DFT results

Crystal & Symmetry & System & Theory & Remark & Result & measured \\
\hline
stannite Cu2HgGeS4 & I-42m & - & MACE-MPA-0+D3(BJ) (machine-learned potential) & without LO-TO splitting & ω_max(Γ) 351 cm-1 & - \\
RbBa2TaO5 & Immm & - & HSE06 & - & calculated electronic band gap 4.8 eV & - \\
RhAg4 & I4/m & - & HSE06 & - & mean atomic volume 17 A^3/atom & - \\
Sr2SnO2SeS & Cm & +1% biaxial strain in the (100) plane & r2SCAN & - & mean atomic volume 21 A^3/atom & - \\
LaAg2Al3 & P6/mmm & - & rMS-RPBEl & - & mean atomic volume 20 A^3/atom & - \\
CsK2TeH & P4/mmm & - & r2SCAN & - & highest Γ-point phonon frequency of the simulation cell 902.0 cm-1 & - \\
In4NP2As & P-4m2 & - & PET-OMat-S (machine-learned potential) & - & bulk modulus K 64 GPa & - \\
NbMo & C2/m & - & r2SCAN & - & mean bond length between the Nb site and its 14 nearest neighbours 2.976 Å & - \\
CsNa2CuO2 & I4/mmm & - & GAM & - & mean atomic volume 19 A^3/atom & - \\
In4GaP5 & I-4 & -1.5% uniaxial strain along [100] & HSE06 & - & lowest zone-center optical phonon frequency (negative if imaginary) 81.69 cm-1 & - \\
AgSb & P21/m & - & MS-PBEl & - & calculated electronic band gap 0.0 eV & - \\
ScSn2NbO6 & Amm2 & - & PBEsol & - & mean atomic volume 14 A^3/atom & - \\
ZrHfN2 & Pmmn & - & PBEsol & - & ΔE_f -2.0 eV atom⁻¹ & - \\
BaAg2SiS4 & I222 & - & PBEsol & doubtful & mean electronic dielectric constant ε_∞ 6.733; n_∞ (orientational average) 2.595 & - \\
Pb6SSe5 & C2/m & +0.5% biaxial strain in the (100) plane & HSE06 & - & largest Se–ligand distance in the first coordination shell 3.134 Å; out-of-plane strain ε_⊥ for the (100) orientation -0.510 % & - \\
FrCdI3 & Pm-3m & - & optPBE-vdW & - & mean atomic volume 44 A^3/atom & - \\
Y2LuAlO & P4/mmm & at a pressure of 15 GPa & WC & - & near-Fermi-level density of states (DOS, window half-width ≈ 0.2 eV) 0.484 states/eV per atom & - \\
NbVF6 & I4/mmm & -0.5% uniaxial deformation along [110] & r2SCAN & - & total magnetic moment per atom 0.0 μB per atom & - \\
YCuAl & P-62m & - & PBEsol & - & mean atomic volume 19 A^3/atom & - \\
Sn2Ge3C & P3m1 & - & HISS & - & lowest zone-center optical phonon frequency (negative if imaginary) 51.38 cm-1 & - \\
cotunnite HfO2 & Pnma & under biaxial strain of -2.4% in the (001) plane & GW (G0W0 from r²SCAN) & - & calculated E_g^dir 4.829 eV & unstrained HfO2 (monoclinic, P21/c): smallest direct gap = 5.61 eV (powder, 300 K, diffuse reflectance) \\
Sn2CuIn & P4/mmm & - & PET-OMat-S (machine-learned potential) & - & lowest zone-center optical phonon frequency (negative if imaginary) -52.73 cm-1 & - \\
BiSbIn2S6 & Pm & - & optB88-vdW & doubtful: it includes the strain energy of another functional's geometry & E_mix (ref. BiInS3 and SbInS3, both P21/m) 0.707 meV atom⁻¹ & - \\
Cs4Au4Se2TeS & Imm2 & on the lattice of Rb4Au4Se2TeS & HSE06 & - & calculated E_g^dir 2.582 eV & - \\